{"compound": "PdNbTi₂", "space_group": "Fm-3m", "method": "r2SCAN, harmonic", "frequency of the lowest-lying optic mode at the Brillouin-zone centre (r²SCAN, imaginary taken as negative) [1/cm]": 184, "maximum Γ-point phonon frequency ω_max (r²SCAN, no non-analytic term correction) [1/cm]": 228, "lowest wavenumber of the cell-doubling phonons calculated with r2SCAN (negative if imaginary) [1/cm]": 106, "r2SCAN most negative phonon frequency (0 if no imaginary modes) [1/cm]": 0, "maximum phonon energy ħω_max (r²SCAN) [1/cm]": 265, "mean phonon wavenumber at the r²SCAN level [1/cm]": 169}
{"compound": "Sn₆FeLa₁₇O₃₆", "space_group": "P1", "method": "DFT (r2SCAN)", "calculated bandgap [eV]": 1.75}
{"compound": "Au2CdIn", "space_group": "Pm", "method": "DFT (r2SCAN)", "E_f [eV atom⁻¹]": -0.23}
{"compound": "alpha-anhydrous zinc sulfate", "method": "DFT (r2SCAN)", "volumetric mass density [g/cm³]": 3.92, "energy relative to the most stable decomposition products [meV/atom]": -50, "cohesive energy [eV atom⁻¹]": 4.16, "experiment": "density = 3.883 g/cm³ (zinkosite, 298 K), cohesive energy = 2389 kJ/mol (atomisation enthalpy at 298 K)"}
{"compound": "Cu₂BaO₂", "space_group": "I4₁/amd", "method": "DFT (r2SCAN)", "electronic contribution to the dielectric constant from r2SCAN": 5.54}
{"compound": "CeRuSn", "space_group": "C2/m", "method": "DFT (r2SCAN)", "B0 [GPa]": 87}
{"compound": "Cd₄CsAs₃", "space_group": "P4/mmm", "method": "DFT (r2SCAN)", "electronic contribution to the dielectric constant from r2SCAN": 10.84}
{"compound": "In₂AgSc", "space_group": "P4/mmm", "method": "DFT (PBEsol)", "atomic volume [Å3/atom]": 20.4}
{"compound": "V₃Ti", "space_group": "Fm-3m", "method": "DFT (r2SCAN)", "volumetric mass density [g/cm³]": 5.59, "energy relative to the most stable decomposition products [meV/atom]": 21, "cohesive energy [eV atom⁻¹]": 4.67, "density of states at the Fermi level [per eV per atom]": 1.18}
{"compound": "Cu₄Li₃Si₂", "space_group": "P-3m1", "method": "DFT (r2SCAN)", "atomic volume [Å3/atom]": 11.8}
{"compound": "GdBiBr6", "space_group": "C2", "system": "(001) surface", "method": "r2SCAN+rVV10", "E_vac − E_VBM [eV]": 7.45}
{"compound": "Ga8BiSb7", "space_group": "F-43m", "system": "(331) surface", "method": "r2SCAN+rVV10", "remark": "may be polar", "specific surface energy [J/m^2]": 0.79}
{"compound": "L12 Rh₃Sc", "system": "(111)-oriented surface", "method": "DFT (r2SCAN)", "ΔE_CO* (r2SCAN) [eV]": -2.669}
{"compound": "NbCu₂KSe₄", "space_group": "Ama2", "method": "DFT (r2SCAN)", "volumetric mass density [g/cm³]": 4.57, "energy relative to the most stable decomposition products [meV/atom]": -2, "cohesive energy [eV atom⁻¹]": 4.02}
{"compound": "Cu₃YLa", "space_group": "Cmcm", "method": "DFT (r2SCAN)", "area-weighted mean surface energy from the Wulff construction [J/m^2]": 0.91, "Wulff area ratio A_{hkl}/A_total for the dominant form [%]": 37, "flatness of the minimum-surface-energy crystal shape": 1.59, "elongation of the crystal's equilibrium form": 1.1, "equilibrium morphology sphericity": 0.88, "E_form (5 nm NP) [eV atom⁻¹]": -0.026}
{"compound": "RuSrSi₂", "space_group": "P2₁/m", "method": "r2SCAN+rVV10", "mean E_vac for a set of vacancies [eV]": 1.96}
{"compound": "wurtz-stannite GaCd₂AgS₄", "system": "(110)-oriented surface", "method": "band alignment (HSE06, as a correction to r2SCAN+rVV10)", "HSE06 limiting barrier height for carriers from InP [eV]": -0.11, "hole barrier height Φh from InP (HSE06, most stable facet) [eV]": 0.94, "HSE06 CBO vs. InP at the lowest-energy facet [eV]": -0.11}
{"compound": "BaThCl6", "space_group": "P-6", "method": "r2SCAN+U ΔSCF, scaled to measurement", "estimated E_abs (Ce³⁺, lowest 4f→5d) [eV]": 4.17}
{"compound": "PtAgPS₂", "space_group": "Cmc2₁", "method": "DFT (r2SCAN)", "magnetization M [μB per atom]": 0.00}
{"compound": "Y₄SiSe₃", "space_group": "I4/mmm", "method": "DFT (r2SCAN)", "E_f [eV atom⁻¹]": -1.83}
{"compound": "Heusler AlHfCu₂", "space_group": "Fm-3m", "system": "(110)-oriented surface", "method": "DFT (r2SCAN)", "remark": "on (110), next to Al, Cu and Hf", "final-state energy for N₂ dissociation onto adjacent sites (r2SCAN) [eV]": -2.97}
{"compound": "Ho2NiMnO6", "space_group": "P21/c", "method": "a learned potential, on slabs that it relaxed and DFT didn't", "weighted surface energy ⟨γ⟩ from the Wulff construction (slabs optimised with an ML potential, not with DFT) [J/m^2]": 1.74, "area fraction of the dominant facet family in the Wulff shape (MLIP-relaxed slabs, no DFT relaxation) [%]": 30, "Wulff shape flatness (MLIP-relaxed slabs, no DFT relaxation)": 1.01, "elongation of the Wulff construction from slabs optimized with a machine learning interatomic potential but not with DFT": 1.04, "sphericity of the equilibrium crystal shape from slabs relaxed with a machine-learning potential rather than DFT": 0.941}
{"compound": "AlNiTa₄", "space_group": "P4/nbm", "system": "(112)-oriented surface, NM calculation", "method": "DFT (r2SCAN)", "work function Φ [eV]": 4.21}
{"compound": "tetraarsenic tetraselenide (As₄Se₄)", "space_group": "P2₁/c", "method": "r2SCAN+D4", "E_f [eV atom⁻¹]": -0.11, "experiment": "formation enthalpy = -154 kJ/mol (monoclinic, 298.15 K)"}
{"compound": "La8Hf15CoIr16", "space_group": "P-4m2", "method": "DFT (r2SCAN)", "G [GPa]": 27, "Young's modulus [GPa]": 76}
{"compound": "Sc4SeS2", "space_group": "R-3m", "method": "DFT (r2SCAN)", "G [GPa]": 47, "Young's modulus [GPa]": 119}
{"compound": "SnAlMo₃Nb₃", "space_group": "R3", "system": "(2-1-13)-oriented surface", "method": "DFT (r2SCAN)", "specific surface energy [J/m^2]": 2.48}
{"compound": "Bi₂Mg₂Sr", "space_group": "P-3m1", "system": "(10-11)-oriented surface", "method": "DFT (r2SCAN)", "E_vac − E_VBM [eV]": 3.89}
{"compound": "Cd₄Te₃Se", "space_group": "I-42m", "system": "(110)-oriented surface", "method": "band alignment in G0W0 (on r2SCAN's bands)", "ionization energy (G0W0) [eV]": 6.41, "electron affinity χ of the lowest-energy surface from G_0W_0 [eV]": 4.74}
{"compound": "Ir₃Ru₄", "space_group": "P6₃/m", "method": "DFT (r2SCAN)", "atomic volume [Å3/atom]": 13.8}
{"compound": "Sn₃In₄O₁₂", "space_group": "P-1", "method": "QSGW with the vertex", "vertex-corrected QSGW band gap [eV]": 4.08, "lowest direct QP bandgap (QSGW incl. vertex correction) [eV]": 4.12, "experiment": "Sn3In4O12 (alloy, R-3): optical gap = 3.8 eV (film, UV absorption edge)"}
{"compound": "Ba₂TeO₅", "space_group": "C2/c", "method": "r2SCANh", "atomic volume [Å3/atom]": 15.8}